Simulation summary

Cd5ZnS3Te3 (space group Cm), neutral Te-on-Cd antisite (site 4 of 5), 36-atom cell | HSE | calculated largest energy gap near the Fermi level: 1.079 eV | calculated E_gap (HOMO-LUMO): 1.079 eV
Ba2SrPbSe4 (space group P2/m) | GW (G0W0 from r2SCAN) | calculated largest energy gap near the Fermi level: 3.228 eV | calculated E_gap (HOMO-LUMO): 3.228 eV
rhombohedral Bi2Se3 (space group R-3m) | LDA | calculated largest energy gap near the Fermi level: 0.245 eV | calculated E_gap (HOMO-LUMO): 0.245 eV [expt.: band gap = 0.27 eV (tetradymite, 298 K)]
LaAgMo2O8 (space group I-4), W substituting for Mo (site 1 of 2), 25% W | r²SCAN | calculated largest energy gap near the Fermi level: 2.913 eV | calculated E_gap (HOMO-LUMO): 2.913 eV
MgZn2S3 (space group Cmc2_1) | r2SCAN+D4 | calculated largest energy gap near the Fermi level: 3.303 eV | calculated E_gap (HOMO-LUMO): 3.303 eV
Cu2CoSiO5 (space group C2/m), In-for-Co substitution, 1 in 4 | r²SCAN | calculated largest energy gap near the Fermi level: 0.385 eV | calculated E_gap (HOMO-LUMO): 0.000 eV
Ba2LaTaO6 (space group C2/m) | GGA-PBEsol | calculated largest energy gap near the Fermi level: 3.593 eV | calculated E_gap (HOMO-LUMO): 3.593 eV
CsKNa2Te2 (space group P4mm), neutral Na monovacancy, 24-atom cell | r²SCAN | calculated largest energy gap near the Fermi level: 2.417 eV | calculated E_gap (HOMO-LUMO): 0.000 eV
KReO4 (space group C2/c), Cs substituting for K, 1 in 4 | GGA-PBEsol | calculated largest energy gap near the Fermi level: 4.180 eV | calculated E_gap (HOMO-LUMO): 4.180 eV
RaI4 (space group P-1) | HSE | calculated largest energy gap near the Fermi level: 2.446 eV | calculated E_gap (HOMO-LUMO): 2.446 eV
MnBiVO5 (space group P1) | DD-r2SCANH | calculated largest energy gap near the Fermi level: 3.747 eV | calculated E_gap (HOMO-LUMO): 3.747 eV | largest local magnetic moment (spin contribution): 4.397 μB [expt.: MnBiVO5 (P-1): band gap = 1.8 eV (powder, diffuse reflectance)]
Ga7P2As5 (space group I-4m2), Bi substituting for As (site 3 of 3), 1 in 10 | HSE | calculated largest energy gap near the Fermi level: 1.240 eV | calculated E_gap (HOMO-LUMO): 1.240 eV
Mg2PN3 (space group Cmc21) | HSE | calculated largest energy gap near the Fermi level: 5.080 eV | calculated E_gap (HOMO-LUMO): 5.080 eV [expt.: optical gap = 5.0 eV (at an unstated temperature, by diffuse reflectance spectroscopy)]
LiHZnCO4 (space group Pmn2_1), S-for-O substitution (site 3 of 4), 1 in 16 | HSE | calculated largest energy gap near the Fermi level: 5.043 eV | calculated E_gap (HOMO-LUMO): 5.043 eV
InWO4F (space group C2/m), N-for-O substitution (site 1 of 3), 1 in 16 | N12-SX | calculated largest energy gap near the Fermi level: 3.049 eV | calculated E_gap (HOMO-LUMO): 2.222 eV | total spin moment per cell: 1 μB | largest local magnetic moment (spin contribution): 0.574 μB
CuPS3 (space group P4_2/mnm), Sb-for-P substitution, 1 in 8 | PBEsol+D3(BJ) | calculated largest energy gap near the Fermi level: 0.562 eV | calculated E_gap (HOMO-LUMO): 0.562 eV [expt.: undoped CuPS3 (P42/mnm): band gap = 2.2 eV (298 K, UV-vis diffuse reflectance)]
MgSnC2O6 (space group R-3), Ga-for-C substitution, 1 in 14 | HSE (remark: doubtful: the cell isn't fully relaxed) | calculated largest energy gap near the Fermi level: 4.014 eV | calculated E_gap (HOMO-LUMO): 0.000 eV | total spin moment per cell: 1 μB | largest local magnetic moment (spin contribution): 0.074 μB
Ga4Se3S (space group Pmn2_1), neutral S monovacancy, 32-atom cell | r2SCAN+D3(BJ) | calculated largest energy gap near the Fermi level: 0.497 eV | calculated E_gap (HOMO-LUMO): 0.497 eV
SnSSe (space group I2_12_12_1) | LAK | calculated largest energy gap near the Fermi level: 2.378 eV | calculated E_gap (HOMO-LUMO): 2.378 eV [expt.: SnSSe (alloy, P-3m1): band gap = 1.59 eV (nanostructure, diffuse reflectance)]
Mg3Zn5S8 (space group P3m1), N-for-S substitution (site 5 of 8), 1 in 24 | B3LYP (remark: doubtful: the run may have ended in a false, metastable or unconverged electronic or spin state) | calculated largest energy gap near the Fermi level: 3.136 eV | calculated E_gap (HOMO-LUMO): 0.000 eV | total spin moment per cell: 0.000 μB | largest local magnetic moment (spin contribution): 0.260 μB
CsCdVCl6 (space group P312), neutral H interstitial defect, 27-atom cell | TASK | calculated largest energy gap near the Fermi level: 1.524 eV | calculated E_gap (HOMO-LUMO): 0.000 eV
K2Li2ZrTe4 (space group C2), Hf-for-Zr substitution, 1 in 4 | GW (G0W0 from r2SCAN) | calculated largest energy gap near the Fermi level: 2.886 eV | calculated E_gap (HOMO-LUMO): 2.886 eV
Ba3In2O4S2 (space group I4/mmm), neutral S monovacancy, 33-atom cell | HSE | calculated largest energy gap near the Fermi level: 0.391 eV | calculated E_gap (HOMO-LUMO): 0.391 eV | total spin moment per cell: 0.000 μB | largest local magnetic moment (spin contribution): 0.000 μB
Rb2Sb2Al2O7 (space group P-3m1) | PBE0 | calculated largest energy gap near the Fermi level: 5.386 eV | calculated E_gap (HOMO-LUMO): 5.386 eV
Cd2Zn3S2Se3 (space group Imm2), neutral S-on-Se antisite (next to 4 Zn), 30-atom cell | r²SCAN | calculated largest energy gap near the Fermi level: 1.490 eV | calculated E_gap (HOMO-LUMO): 1.490 eV
SnGe5Te6 (space group Pm), neutral Te monovacancy (site 3 of 4), 24-atom cell | WC | calculated largest energy gap near the Fermi level: 0.204 eV | calculated E_gap (HOMO-LUMO): 0.000 eV
NaScPb2O6 (space group R3), neutral Sc interstitial, 30-atom cell | r2SCAN+rVV10 | calculated largest energy gap near the Fermi level: 0.940 eV | calculated E_gap (HOMO-LUMO): 0.000 eV
orthorhombic LaTaO4 | PBE0-1/3 | calculated largest energy gap near the Fermi level: 6.610 eV | calculated E_gap (HOMO-LUMO): 6.610 eV
MgHg2STe2 (space group Cm), neutral Hg monovacancy (next to 2 S and 2 Te), 36-atom cell | HSE | calculated largest energy gap near the Fermi level: 1.188 eV | calculated E_gap (HOMO-LUMO): 1.188 eV
SrIn2O4 (space group Fd-3m) | DD-r2SCANH | calculated largest energy gap near the Fermi level: 4.423 eV | calculated E_gap (HOMO-LUMO): 4.423 eV [expt.: SrIn2O4 (tunnel structure, Pnma): band gap = 3.6 eV]
α-GeS, W-for-Ge substitution, 1 in 16 | HSE (remark: doubtful: the moment doesn't fit the electron count, so bands are partly filled on this k-mesh) | calculated largest energy gap near the Fermi level: 0.790 eV | calculated E_gap (HOMO-LUMO): 0.000 eV | total spin moment per cell: 2.5 μB | largest local magnetic moment (spin contribution): 2.024 μB [expt.: undoped GeS (Pnma): band gap = 1.7 eV (approximate value)]
Zn4SSe3 (space group Cm) | evGW0@r2SCAN | calculated largest energy gap near the Fermi level: 2.716 eV | calculated E_gap (HOMO-LUMO): 2.716 eV